DFT results

With r²SCAN, we obtain for InGa$_6$N$_4$As$_3$ (R3m) ((0001) in-plane biaxial strain of +0.5%) a density of states within about 0.4 eV of the Fermi energy of 0.088 states/eV per atom, a strain energy of 0.528 meV per atom and a mean in-plane stress σ$_∥$ (positive = tensile) of 1.062 GPa.

With GGA-PBEsol, we obtain for LaZrNbO$_6$ (P$\bar{3}$1c) (at the lattice parameters of LaTiNbO$_6$) a C$_{13}$ of 134.3 GPa, a C$_{33}$ of 182.3 GPa, a C$_{44}$ of 64.87 GPa, a Poisson's ratio ν$_H$ in the Hill approximation of 0.371, a polycrystalline longitudinal elastic wave velocity v$_l$ of 6.545 km/s and a transverse elastic wave velocity in the polycrystal of 2.963 km/s.

With r²SCAN, we obtain for MoCu (R$\bar{3}$m) a ΔE$_f$ of 0.38 eV/atom.

With revTPSS, we obtain for SnTiSe$_4$ (P$\bar{4}$2c) a ΔE$_f$ of -0.57 eV/atom.

With vdW-DF3-opt2, we obtain for RuCuZn$_2$ (R$\bar{3}$m) a density of states within about 0.2 eV of the Fermi energy of 0.547 states/eV per atom and a mean carrier speed at the Fermi energy of 4.684 10⁵ m/s.

With MS2, we obtain for Ba3MgTa2O9 (P-3m1) (at 9 GPa) (remark: doubtful) a directional harmonic mean hole mass ⟨1/m$_h$*⟩⁻¹ of 1.236 m_e.

Calculations on ordered GaSb$_{0.25}$P$_{0.75}$ (P6$_3$mc) with PET-OMat-S (machine-learned potential) yield an incompressibility of 64 GPa.

Calculations on CoPtNi2Si4 (I4mm) (+1.2% biaxial strain in the (001) plane) with HISS yield a mean atomic volume of 11.8 Å3/atom.

Calculations on Rb2FeF5 (P4/mmm) (+1.5% uniaxial strain along [001]) with GGA-PBEsol yield a total magnetic moment per atom of 0.00 Bohr magnetons per atom.

With HSEsol, we obtain for TiTaCo$_5$Pt (Pmm2) a density of states within about 0.2 eV of the Fermi energy of 0.335 states/eV per atom.

With GGA-PBEsol, we obtain for ScMn2Al4 (I4/mmm) (on the lattice of ScMn2Ga4) a C$_{13}$ of 37.04 GPa, a C$_{33}$ of 308.7 GPa, a C$_{44}$ of 70.16 GPa, a highest spin moment of any atom of 1.927 μ_B, a Poisson's ratio ν$_H$ in the Hill approximation of 0.243 and a polycrystalline longitudinal elastic wave velocity v$_l$ of 7.338 km/s.

In experiments on C4N5S3 (P-1) at ambient pressure, the volume is 13.91 Å³/atom (293 K, diffraction). With HSE06+D3(BJ), we obtain for C$_4$N$_5$S$_3$ (P$\bar{1}$) (under an applied pressure of 2 GPa) a mean atomic volume of 12.3 Å3/atom.

Calculations on HfVO$_4$ (I4$_1$md) (+1.5% strain along [100], no Poisson relaxation) with GGA-PBEsol yield a total magnetic moment per atom of 0.17 Bohr magnetons per atom.

With rSCAN, we obtain for Mn2As2O7 (C2/m) (no spin) (remark: doubtful: it includes the strain energy of another functional's geometry) an energy difference ΔE with respect to the ferromagnetically initialised state of 2556 meV per Mn atom.

Calculations on EuMnAlIn$_2$ (P4/mmm) with PET-OMat-S (machine-learned potential) yield a ΔE$_f$ of -0.14 eV/atom.

With AM05, we obtain for ordered Ta$_{0.5}$Nb$_{0.5}$Co$_2$ (P$\bar{3}$m1) a density of states within about 0.4 eV of the Fermi energy of 1.526 states/eV per atom, a spin polarisation of the electronic states near the Fermi level of -11.50 % and a highest spin moment of any atom of 0.946 μ_B.